DFT results

Task: estimate the PBEsol result for monoclinic ordered Sn₀.₅Si₀.₅O₂ (space group C2).
Answer: cell volume per atom 18 Å³/atom

Task: estimate the LDA result for trigonal S2 Se2 Sn1 Ta1 (space group P3m1) (remark: doubtful: it includes the strain energy of another functional's geometry).
Answer: E_f -0.5 eV/atom

Q: What does PBE+D3(BJ) give for monoclinic ordered Al₂Se₁.₅Te₁.₅ (space group P2/m) ((001) biaxial strain, ε = +0.75%)?
A: The theoretical E_g is 0.0 eV.

Q: What does LDA give for orthorhombic ordered Sn₀.₁₂₅Si₀.₃₇₅Ge₀.₅ (space group Amm2) ((001) biaxial strain, ε = -3%) (remark: without LO-TO splitting)?
A: The maximum zone-center phonon frequency (no LO-TO splitting) is 417 1/cm.

Q: What does PET-OMat-S (machine-learned potential) give for cubic Al7 Pd3 (space group Im3̄m)?
A: The cell volume per atom is 17 Å³/atom.

Q: What does PBE give for rock-salt PbSe (space group Fm-3m) (+2% biaxial strain in the (111) plane)?
A: The theoretical lowest direct bandgap is 0.477 eV.
In the lab, unstrained PbSe (rocksalt, Fm-3m) shows a smallest direct gap of 0.29 eV (300 K, direct).

Task: estimate the r2SCAN result for cubic Cl6 Cs2 Re1 (space group Fm3̄m).
Answer: hole conductivity effective mass (directional harmonic mean) 2.669 m0 and max. atomic spin moment m_s 2.464 Bohr magnetons

Task: estimate the PET-OMat-S (machine-learned potential) result for rhombohedral Bi2 Fe1 Lu1 O6 (space group R3).
Answer: bulk modulus B 96 GPa

Task: estimate the PBEsol result for zinc-blende ZnSe (uniaxially strained by +2.4% along [110]).
Answer: hole conductivity effective mass (directional harmonic mean) 0.215 m0, E_strain 2.927 meV atom⁻¹ and σ (uniaxial, tension positive) 1.809 GPa
Experiment gives unstrained ZnSe (zincblende, F-43m) a hole mass of 0.6 m_e.

Q: What does WC give for orthorhombic Mn1 V1 Zr1 (space group Imma)?
A: The theoretical E_g is 0.0 eV.

Q: What does SevenNet-l3i5 (machine-learned potential) give for orthorhombic ordered In₀.₂Ga₀.₈As (space group Imm2)?
A: The E_f is -0.3 eV/atom.

Q: What does r²SCAN+SOC give for rhombohedral C2 Ge1 Pb2 (space group R3m) (at a pressure of 3 GPa)?
A: The density of states within about 0.2 eV of the Fermi energy is 0.321 states/eV per atom.

Task: estimate the PBEsol result for trigonal Co1 Cu1 Ni1 (space group P3m1).
Answer: density of states within about 0.2 eV of the Fermi energy 1.117 states/eV per atom, Fermi velocity averaged over the Fermi surface 2.954 10⁵ m/s, degree of spin polarisation around E_F -68.20 % and max. atomic spin moment m_s 1.629 Bohr magnetons

Task: estimate the PBEsol result for a sheet of Sn2SO (-2% biaxial strain in its plane) (remark: doubtful).
Answer: ionization potential 5.0 eV

Q: What does PET-OMat-S+D3(BJ) (machine-learned potential) give for Zn2CdO3 (space group Cmc21) (+3% biaxial strain in the (001) plane)?
A: The E_strain is 11.38 meV atom⁻¹ and the average of the two in-plane principal stresses (tension taken as positive) is 4.332 GPa.

Q: What does LDA give for monoclinic Al1 As4 Ga2 In1 (space group Cm) (uniaxially strained by -0.75% along [001])?
A: The theoretical E_g is 0.5 eV.

Q: What does PBE give for trigonal As2 Cd3 I2 Mn1 (space group P3m1) (uniaxially strained by -1% along [11̄00])?
A: The max. atomic spin moment m_s is 4.855 Bohr magnetons.

Q: What does PBEsol give for monoclinic ordered Sn₀.₆₂₅Ge₀.₃₇₅ (space group Cm) (uniaxially strained by +3% along [010])?
A: The density of states within about 0.2 eV of the Fermi energy is 0.103 states/eV per atom, the E_strain is 5.592 meV atom⁻¹ and the σ (uniaxial, tension positive) is 2.008 GPa.

Task: estimate the PBE0@PBE result for cubic perovskite KMgF₃ ((001) plane strained biaxially by +3.6%, remaining dimensions unchanged).
Answer: theoretical E_g 9.5 eV

Q: What does LDA give for monoclinic Al1 N3 Sc1 Y1 (space group Cm) (+3% uniaxial deformation along [010], cell otherwise fixed)?
A: The hole conductivity effective mass (directional harmonic mean) is 0.419 m0.

Q: What does rigid-ion Morse (force field) give for tetragonal ordered Mg₀.₄Zn₀.₆O (space group I4̄m2) (at a pressure of 3 GPa)?
A: The cell volume per atom is 12 Å³/atom.

Task: estimate the optB88-vdW result for MgHgI4 (space group P-4m2) (+0.75% biaxial strain in the (001) plane).
Answer: cell volume per atom 41 Å³/atom

Q: What does r2SCAN give for tetragonal ordered WGe₀.₅Si₁.₅ (space group I4₁md) (uniaxially strained by -1% along [001])?
A: The theoretical E_g is 0.0 eV.

Task: estimate the PBE result for C14 NbMn₂ (-1.5% uniaxial deformation along [112̄0], cell otherwise fixed).
Answer: density of states within about 0.4 eV of the Fermi energy 1.456 states/eV per atom, degree of spin polarisation around E_F 0.14 %, max. atomic spin moment m_s 0.419 Bohr magnetons, E_strain 3.262 meV atom⁻¹ and σ (uniaxial, tension positive) -5.166 GPa

Task: estimate the r2SCAN result for rock-salt SiC (space group Fm3̄m).
Answer: density of states within about 0.2 eV of the Fermi energy 0.100 states/eV per atom and energy per atom referenced to the P3m1 structure 834.5 meV atom⁻¹

Task: estimate the PET-OMat-S (machine-learned potential) result for monoclinic N6 Ti5 Zr1 (space group C2/m) (uniaxially strained by -1.2% along [100]).
Answer: E_strain 1.557 meV atom⁻¹ and σ (uniaxial, tension positive) -4.133 GPa

Task: estimate the WC result for rhombohedral Li1 Sb1 Se2 (space group R3̄m) (remark: without LO-TO splitting).
Answer: maximum zone-center phonon frequency (no LO-TO splitting) 270 1/cm

Q: What does SevenNet-0+D3(BJ) (machine-learned potential) give for zinc-blende HgO (remark: doubtful: the cell is unstable against strain in DFT)?
A: The bulk modulus B is 91 GPa.
Measurements on HgO (Pnma) find a bulk modulus of 44 GPa (powder, high-pressure X-ray diffraction).

Task: estimate the SCAN result for high quartz (SiO₂) ((101̄0) biaxial strain, ε = +0.75%) (remark: doubtful).
Answer: hole conductivity effective mass (directional harmonic mean) 2.788 m0

Q: What does HSEsol give for rutile SnO₂ (space group P4₂/mnm)?
A: The theoretical E_g is 2.6 eV.
As measured, it has a band gap of 3.6 eV (rutile, single crystal).

Task: estimate the rev-vdW-DF2 result for rhombohedral Ga2 Ge1 Te4 (space group R3̄m) (uniaxially strained by +1.5% along [0001]).
Answer: cell volume per atom 27 Å³/atom

Q: What does GFN1-xTB (tight binding) give for monoclinic ordered Sn₀.₁₂₅Si₀.₈₇₅ (space group Pm) ((001) biaxial strain, ε = -0.5%)?
A: The theoretical E_g is 0.0 eV.